Simulation summary

| compound | space group | system | method | remark | result | experimental value |
|---|---|---|---|---|---|---|
| monoclinic Co1 Cr1 Fe2 O6 | C2/m | - | r2SCAN | - | largest spin moment on one atom 4.020 μB | - |
| tetragonal Mn1 Se1 | I-4m2 | - | PBE | - | largest spin moment on one atom 4.118 μB | - |
| tetragonal Se5 Ta1 V1 | I4mm | - | PBE | doubtful | largest spin moment on one atom 0.330 μB | - |
| monoclinic Hf1 O4 V1 | P21 | ferromagnetic configuration | LDA | - | largest spin moment on one atom 0.945 μB | - |
| CsRb3Fe2O5 | C2/c | - | PBE+U | - | largest spin moment on one atom 4.110 μB | - |
| MnP2O7 | P63/m | spins alternating (0001) planes | PBE+U | - | largest spin moment on one atom 3.036 μB | - |
| rhombohedral C2 Fe1 Na2 O6 | R-3 | - | PBE+U | - | largest spin moment on one atom 3.760 μB | - |
| monoclinic Bi1 Fe2 O6 Sb1 | Cm | under biaxial strain of -1% in the (100) plane | PBE | - | largest spin moment on one atom 3.918 μB; energy relative to the unstrained cell 1.501 meV/atom; mean in-plane stress, positive in tension -1.372 GPa | - |
| Ba2LaMn2O7 | I4/mmm | - | PBE+U | - | largest spin moment on one atom 3.580 μB | - |
| monoclinic F4 Mn1 Na1 | P21/c | under biaxial strain of +3% in the (001) plane | PBE | - | largest spin moment on one atom 3.687 μB; energy relative to the unstrained cell 4.163 meV/atom; mean in-plane stress, positive in tension 1.959 GPa | unstrained F4 Mn1 Na1 (P21/c): ordered moment 3.52 μB (for Mn, neutron diffraction) |
| rhombohedral BiFeO3 | R3c | - | PBE | - | largest spin moment on one atom 3.703 μB | ordered moment 3.7 μB (perovskite, for Fe, neutron diffraction) |
| rhombohedral Cu1 F6 Li3 | R-3 | - | LAK | - | largest spin moment on one atom 1.182 μB | - |
| orthorhombic In1 Ni2 Sn1 | Pmm2 | - | PBE | - | largest spin moment on one atom 0.000 μB | - |
| Nb4W2Co7 | R-3m | - | PBE | - | largest spin moment on one atom 0.500 μB | - |
| CoZnTe2 | P-4m2 | - | HSE06 | - | largest spin moment on one atom 2.352 μB | - |
| trigonal Mo1 S1 Te3 V1 | P3m1 | lattice fixed to that of WMoSTe3 | PBE | - | largest spin moment on one atom 1.274 μB | - |
| orthorhombic Gd3 Ni1 Sn2 | Pnma | - | PBE+U | - | largest spin moment on one atom 7.010 μB | - |
| rhombohedral Fe3 Si6 Zn1 | R-3m | - | PBE | - | largest spin moment on one atom 0.150 μB | - |
| Mn2VNbO6 | R3 | - | PBEsol | not the ground state | largest spin moment on one atom 4.297 μB | - |
| orthorhombic O8 Pb1 V1 Y3 | Cmcm | - | r2SCAN | - | largest spin moment on one atom 0.000 μB | - |
| 2H-BaMnO3 | P63/mmc | under biaxial strain of +2% in the (10-10) plane | PBEsol | not the ground state | largest spin moment on one atom 2.718 μB; energy relative to the unstrained cell 6.773 meV/atom; mean in-plane stress, positive in tension 4.166 GPa | unstrained BaMnO3 (P63/mmc): ordered moment 1.31 μB (for Mn, 1.7 K, neutron powder diffraction) |
| orthorhombic Ba2 Mn4 O8 Y1 | Cmmm | - | r2SCAN | - | largest spin moment on one atom 4.230 μB | - |
| rhombohedral C2 Cr1 Li1 O6 | R32 | - | PBEsol | - | largest spin moment on one atom 2.738 μB | - |
| Ti2MnNb6O21 | Cm | - | PBE+U | - | largest spin moment on one atom 3.080 μB | - |
| NiBrI | R3m | - | PBE+D3(BJ) | - | largest spin moment on one atom 1.257 μB | - |
| cubic Al3 Fe1 La4 O12 | Im-3m | under biaxial strain of +2.4% in the (001) plane, other dimensions fixed | PBE | - | largest spin moment on one atom 3.971 μB; energy relative to the unstrained cell 1.420 meV/atom; mean in-plane stress, positive in tension 5.369 GPa | - |
| hexagonal Mn2 O9 Sr3 Zr1 | P63/mmc | - | r2SCAN | - | largest spin moment on one atom 2.790 μB | - |
| orthorhombic Cr1 F7 Fe1 Tl2 | Imma | - | PBE+U | - | largest spin moment on one atom 3.770 μB | - |
| cubic Co6 Ga2 Y3 | Im-3m | - | PBE | - | largest spin moment on one atom 0.930 μB | - |
| tetragonal Co4 Fe5 Pd1 | P4/mmm | - | PBE | - | largest spin moment on one atom 2.891 μB | - |
| orthorhombic Ba2 Cl2 Co1 O6 Se2 | Pnnm | - | PBEsol | - | largest spin moment on one atom 2.542 μB | - |
| rhombohedral C2 Cu1 Fe1 O6 | R-3 | under biaxial strain of -2.25% in the (0001) plane | r2SCAN | - | largest spin moment on one atom 1.409 μB | - |